Cr3Zn3O8 [R-3m, #166] was studied in r2SCAN+U, where its cell volume per atom equals 10 Å3/atom.
Within r2SCAN+rVV10, LiFeN [Pnma] is found to have a cell volume per atom of 11 Å3/atom.
ReO3 [P63/mmc] was studied in DFT (PBE), where its cell volume per atom equals 14 Å3/atom. In experiments on ReO3 (Pm-3m), the volume is 13.02 Å³/atom (diffraction).
Within DFT (r2SCAN), Cd2RbP3 [Imm2, #44] is found to have a cell volume per atom of 25 Å3/atom.
B4 magnesium sulphide was studied in DFT (r2SCAN), where its cell volume per atom equals 23 Å3/atom. Experiment gives MgS (Fm-3m) a volume of 17.61 Å³/atom (diffraction).
VMn2O4 [C2/c, #15] was studied in r2SCAN+U, where its cell volume per atom equals 11 Å3/atom.
CrK2Cl4F [P4/mmm, #123] was studied in r2SCAN+U, where its cell volume per atom equals 25 Å3/atom.
Within DFT (r2SCAN), Rh2CuO6 [Pnnm, #58] (non-spin-polarized) is found to have a cell volume per atom of 10 Å3/atom.
Within r2SCAN+rVV10, TbKTe2 [R-3m, #166] is found to have a cell volume per atom of 35 Å3/atom.
Th2N2Te [I4/mmm, #139] was studied in hybrid DFT (HSE06), where its cell volume per atom equals 22 Å3/atom. In experiments on Th2N2Te (I4/mmm), the volume is 21.81 Å³/atom (diffraction).
Within r2SCAN+rVV10, MgCrSb [P4/nmm] is found to have a cell volume per atom of 21 Å3/atom.
Within r2SCAN+rVV10, MgTlBr3 [Pnma, #62] is found to have a cell volume per atom of 28 Å3/atom.
Within DFT (r2SCAN), AlAuGd [P-62m, #189] is found to have a cell volume per atom of 21 Å3/atom.
Within DFT (r2SCAN), U2Na15P3 [R-3m, #166] is found to have a cell volume per atom of 36 Å3/atom.
Li3MnAs2 [Ibam] was studied in DFT (PBE), where its cell volume per atom equals 18 Å3/atom.
La3SbTe3 [C2, #5] was studied in DFT (r2SCAN), where its cell volume per atom equals 33 Å3/atom.
TlVHBr2 [Cmcm] was studied in hybrid DFT (HSE06), where its cell volume per atom equals 26 Å3/atom.
Within DFT (PBE), PdPbF6 [R-3, #148] is found to have a cell volume per atom of 18 Å3/atom.
Within r2SCAN+rVV10, Ta5NbS4 [Aem2] is found to have a cell volume per atom of 18 Å3/atom.
Within r2SCAN+U, FeGa2O4 [Imma] is found to have a cell volume per atom of 10 Å3/atom.
Within DFT (r2SCAN), Al2Cs5F11 [P4mm, #99] is found to have a cell volume per atom of 19 Å3/atom.
V4Ti2H13 [Amm2, #38] was studied in DFT (PBEsol), where its cell volume per atom equals 6 Å3/atom.
CuSn3S6 [P-3m1] was studied in DFT (r2SCAN), where its cell volume per atom equals 23 Å3/atom.
Within DFT (r2SCAN), RbUF4 [Pnma] is found to have a cell volume per atom of 17 Å3/atom.
SnCoZrLi [F-43m, #216] was studied in DFT (PBE), where its cell volume per atom equals 16 Å3/atom.
Within DFT (r2SCAN), Nb2MgSi2 [P4/mbm, #127] (non-spin-polarized) is found to have a cell volume per atom of 16 Å3/atom.
SnBa [Pm-3m, #221] was studied in DFT (PBE), where its cell volume per atom equals 38 Å3/atom. In the lab, SnBa (Cmcm) shows a volume of 38.53 Å³/atom (diffraction).
MnY2S4 [Cmc21, #36] was studied in r2SCAN+rVV10, where its cell volume per atom equals 21 Å3/atom.
Ba(OH)F·H2O [Pmc21, #26] was studied in r2SCAN+rVV10, where its cell volume per atom equals 11 Å3/atom.
Cm3Pd2Ga5Al4 [Amm2, #38] was studied in DFT (r2SCAN), where its cell volume per atom equals 19 Å3/atom.
NaICl2 [R-3m, #166] was studied in DFT (PBE), where its cell volume per atom equals 34 Å3/atom.
Within hybrid DFT (HSE06), HfLuO3F [P-1, #2] is found to have a cell volume per atom of 12 Å3/atom.